Computed values

* HfZrO4 (space group Pc, #7), under biaxial strain of -0.5% in the (001) plane: rVV10 volume per atom 11.5 Å³/atom
* In8Te3Se3S2 (space group P3m1), -1.2% uniaxial strain along [1-100]: PET-OMat-S+D3(BJ) (machine-learned potential) volume per atom 30.6 Å³/atom
* Ag2ClBr (space group P4/nmm, #129): PET-MAD-S 1.6 (machine-learned potential) volume per atom 22.9 Å³/atom
* LiMg14SbO16 (space group P4/mmm, #123), under biaxial strain of -0.75% in the (110) plane: PET-OMAD-S (machine-learned potential) volume per atom 9.7 Å³/atom
* CrMoN2 (space group P63/mmc, #194): MACE-MPA-0 (machine-learned potential) volume per atom 9.3 Å³/atom
* HfTi3Si3Ge (space group Pm), +2% uniaxial strain along [001]: DFT (PBE) volume per atom 16.0 Å³/atom
* Ti4Co7Ge6 (space group Im-3m, #229), at 8 GPa: DFT (PBEsol) volume per atom 12.2 Å³/atom
* LiC (space group Immm, #71), under biaxial strain of +2.4% in the (001) plane: CHGNet 0.3.0+D3(BJ) (machine-learned potential) volume per atom 12.0 Å³/atom; vs experiment: unstrained LiC (Immm): volume 11.99 Å³/atom (diffraction)